HSE06 predicts that trigonal Sr2TiTa2MoO12 (P3) has a mean atomic volume of 14.1 A^3/atom.
r2SCAN+U gives rhombohedral Mg4VO5 (R-3m) (temperature: 300) (remark: without scattering by spins) a largest principal value of the r2SCAN+U BTE lattice thermal conductivity tensor at room temperature of 31.02 W m-1 K-1, a directionally averaged isotopically pure lattice thermal conductivity κ_lat at room temperature from the Boltzmann transport equation with r²SCAN+U of 29.54 W m-1 K-1, a lattice thermal conductivity along the a axis at room temperature from the Boltzmann transport equation with r2SCAN+U of 31.02 W m-1 K-1, a κ_lat,b (300 K, BTE, r²SCAN+U) of 31.02 W m-1 K-1 and a r²SCAN+U Boltzmann transport lattice thermal conductivity κ_lat along [001] at room temperature of 19.11 W m-1 K-1.
r2SCAN+rVV10 predicts that trigonal HgMoAsPSe2 (P3m1) (NSP calculation) has a formation energy of -0.34 eV/atom.
r2SCAN+U predicts that monoclinic FeAu2RhO4 (P2/m) has a formation energy of -0.92 eV/atom.
r2SCAN predicts that tetragonal Na2BaCd4 (I4/mmm) has a width of the spectral range with hyperbolic behavior of 0.00 eV, a chroma of 5, a L* colour parameter of 84, a redness (a*) of 3, a b* of -4 and a minimum plasma frequency over polarization directions of 3.41 eV.
r2SCAN gives the (10-10) surface of hexagonal KTaO2 (P63/mmc) a surface energy per unit area of 1.09 J m⁻².
r2SCAN+rVV10 gives 1T-ZrS2 (P-3m1) a shear elastic modulus of 26 GPa and a Young's modulus of 63 GPa.
HSE06, on the structure from r2SCAN gives monoclinic Ba2InUS6 (P21/c) an electronic dielectric constant of 6.31.
PBEsol gives cubic Os2TiAl (Fm-3m) a formation energy of -0.55 eV/atom.
r2SCAN predicts that tetragonal BeNiO2 (P42/mmc) has a formation energy of -1.98 eV/atom.
r2SCANh predicts that orthorhombic CaPbTi2O6 (Pmn21) has a calculated band gap Eg of 2.85 eV.
r2SCAN predicts that orthorhombic AuS (Cccm) has a shear elastic modulus of 6 GPa and a Young's modulus of 16 GPa.
r2SCAN predicts that BaBe3O4 (P-62c) has a calculated Eg (direct) of 4.87 eV.
HSE06 gives Li2O (Pnma) a lattice contribution to the thermal conductivity at room temperature, maximum over all directions (Boltzmann transport, HSE06) of 4.11 W m-1 K-1.
r2SCAN predicts that trigonal Ca6CBi2 (P-3m1) has a net magnetization of 0.00 μB per atom.
r2SCAN predicts that orthorhombic TaIr (Cmcm) has a crystal density of 18.88 g cm⁻³, a signed distance to the hull of all other phases (positive above) of -2 meV per atom, a crystal binding energy relative to isolated atoms of 8.19 eV/atom and a density of states at the Fermi energy of 0.52 per eV per atom.
PBEsol gives hexagonal Sc7Si12 (P6/m) a bulk modulus K of 103 GPa.
PBEsol gives SrOs3PtSb12 (R-3) (temperature: 300) a lattice thermal conductivity along the most conductive direction at room temperature from the Boltzmann transport equation with PBEsol of 5.01 W m-1 K-1, a κl,avg (300 K, isotopically pure, BTE, PBEsol) of 4.63 W m-1 K-1, a proportion of heat-carrying phonon scattering caused by 4-phonon interactions at room temperature (Peierls-Boltzmann equation, DFT-PBEsol) of 12.6 %, a PBEsol BTE phonon MFP at 50% thermal conductivity accumulation at room temperature of 74.8 nm, a PBEsol lattice thermal conductivity κa at room temperature from the Peierls–Boltzmann equation of 4.39 W m-1 K-1 and a lattice thermal conductivity along the b axis at room temperature from the Boltzmann transport equation with PBEsol of 4.39 W m-1 K-1.
r2SCAN predicts that SrYbHf2O6 (Pmn21) has a formation energy of -3.62 eV/atom.
r2SCAN+rVV10 gives tetragonal BaAcCoNiC4 (P41) a crystal density of 7.41 g cm⁻³ and a crystal binding energy relative to isolated atoms of 5.98 eV/atom.
HSE06+D3 gives hexagonal HfI2 (P63/mmc) a mean atomic volume of 28.1 A^3/atom.
r2SCAN predicts that hexagonal NbGe2 (P6222) has a r2SCAN Fermi-surface spread of the superconducting gap Δk, including any spin-orbit correction of 21 %, a London magnetic penetration depth of the defect-free crystal (r2SCAN plus any SOC correction) of 76 nm, an intrinsic coherence length ξ0 of 39 nm, a λ × mean-squared phonon energy from r2SCAN (SOC correction included, if any) of 346 meV² and an ω_log (r2SCAN, with any SOC correction) of 20.0 meV.
HSEsol gives monoclinic La2AcTaNb2O12 (Cc) a calculated band gap Eg of 4.56 eV.
HSE06 predicts that orthorhombic Bi2O3 (Pccn) has a mean atomic volume of 19.2 A^3/atom. Measurements on it find a volume of 17.62 Å³/atom (293 K, diffraction).